Computed values

PBEsol run on Al [Fm-3m] finished: N(E) within ~0.2 eV of E_F = 0.385 states/eV per atom, average v_F = 14.91 10⁵ m/s, unscreened plasma energy averaged over polarisation directions = 12.43 eV, directionally averaged resistivity–mean free path product = 5.041 10⁻¹⁶ Ω m²; vs experimental value: plasma energy = 12.5 eV (Drude fit to optical data), product of resistivity and mean free path = 7.6 10⁻¹⁶ Ω m² (single crystal, by Fuchs' model, residual resistivity against thickness)
PBEsol run on SrCu2SiSe2Te2 [C2] finished: lowest Γ-point phonon frequency excluding acoustic modes (imaginary reported as negative) = 44.42 cm⁻¹
HSE06 run on Ta2CO [P-3m1] finished: N(E) within ~0.2 eV of E_F = 0.305 states/eV per atom
PET-OMat-S+D3(BJ) (machine-learned potential) run on In2S2Se [R-3m] finished: volume per atom = 23.0 Å³ per atom
PBEsol run on LuBiO2S [P3m1] finished: mass per unit volume = 8.952 g/cm³, nearest-neighbor distance averaged over all atoms = 2.363 Å, unit-cell parameter a = 3.794 Å, lattice parameter c = 6.667 Å, average Lu-site bond length (4 nearest neighbors) = 2.248 Å
LAK run on CrIr [P4/mmm] finished: N(E) within ~0.4 eV of E_F = 0.918 states/eV per atom
PBEsol run on CsCl-type RhAl, -2% uniaxial strain parallel to [110] (remark: without LO-TO splitting) finished: highest phonon wavenumber at q = 0 (without LO–TO splitting) = 309 cm⁻¹
PET-MAD-S 1.6 (machine-learned potential) run on In2Ga3As4Sb [I-4m2] finished: volume per atom = 26.1 Å³ per atom
r2SCAN+rVV10 run on cristobalite-type AlPO4 [I-4], -3% isotropic strain within the (001) plane finished: calculated band-gap energy = 6.63 eV; vs experimental value: unstrained AlPO4 (phase not stated): optical gap = 8.1 eV
LDA run on antiperovskite Sc3InN [Pm-3m] finished: N(E) within ~0.4 eV of E_F = 0.468 states/eV per atom
PBEsol run on Cu3Sn [P6_3/mmc], (0001) biaxial strain, ε_∥ = +2%, ε_⊥ = 0 finished: lowest Γ-point phonon frequency excluding acoustic modes (imaginary reported as negative) = 78.50 cm⁻¹
PBEsol run on ScNbO4 [I4_1/a] finished: calculated lowest direct bandgap = 3.601 eV; vs experimental value: ScNbO4 (monoclinic wolframite-type, P2/c): band gap = 4.8 eV (powder, UV-vis diffuse reflectance)
PBEsol+DMFT run on Co2CdGe2 [C2/m] finished: calculated band-gap energy = 0.00 eV
HSE06 run on MoPd3Se8 [R-3] finished: volume per atom = 19.5 Å³ per atom
SevenNet-0 (machine-learned potential) run on Co2Ni3Ag [P4/mmm], +1.5% isotropic strain within the (001) plane finished: strain energy = 2.471 meV/atom, average in-plane normal stress (+ tensile, − compressive) = 2.051 GPa
HSE06 run on Sr3CaCl4Br4 [Cm] finished: calculated band-gap energy = 6.18 eV
AM05 run on Ba2SrCaSe4 [P2/m] finished: directional harmonic mean hole mass ⟨1/m_h*⟩⁻¹ = 0.463 m₀
GLLB-SC run on CsGaSe2 [C2/c], at a pressure of 2 GPa finished: calculated lowest direct bandgap = 4.402 eV
PBEsol run on FrBe2BO3F2 [R32] finished: static dielectric constant κ = 5.4
PBEsol run on SrPdO3 [C2/m], +1% isotropic strain within the (010) plane finished: volume per atom = 13.5 Å³ per atom
HSE06 run on Mg2ScCu3 [P4/mmm] (remark: without LO-TO splitting) finished: highest phonon wavenumber at q = 0 (without LO–TO splitting) = 262 cm⁻¹
revTPSS run on YGaAl3N5 [Imm2] finished: calculated band-gap energy = 2.00 eV
PBEsol run on MnCoZn4 [P4/mmm], -3% [100] uniaxial strain, lateral dimensions fixed (remark: doubtful) finished: spin polarisation near the Fermi level = -11.69 %
PBEsol run on Hg2Mg3S2Te3 [Imm2] finished: aggregate shear-wave velocity V_S = 1.625 km s⁻¹, Debye temperature (elastic) = 176.9 K
PET-MAD-S 1.6 (machine-learned potential) run on Au6LiAg [Cmmm] finished: E_form = -0.18 eV per atom
LDA run on TlK2InCl4 [P2/m] finished: G_H = 9.67 GPa, VRH Young's modulus = 25.81 GPa, Poisson's ratio (Voigt–Reuss–Hill average) = 0.335, polycrystalline longitudinal sound velocity = 3.189 km s⁻¹, aggregate shear-wave velocity V_S = 1.588 km s⁻¹
r2SCAN+rVV10 run on YBr3 [C2/m] finished: volume per atom = 34.4 Å³ per atom
HSE12 run on CaZrCo2 [P4/mmm] finished: net magnetization = 0.57 μ_B/atom
AM05+U run on YIr2Ga2 [I4/mmm] finished: volume per atom = 17.4 Å³ per atom
HISS run on ilmenite-type NaMnCl3 finished: maximum site-projected spin moment = 4.656 μ_B
PET-OMAD-S (machine-learned potential) run on BePbS2 [C2/m] (remark: without LO-TO splitting) finished: highest phonon wavenumber at q = 0 (without LO–TO splitting) = 595 cm⁻¹
HISS+SOC run on Zn2SnSiBiAs3 [P1] finished: volume per atom = 25.1 Å³ per atom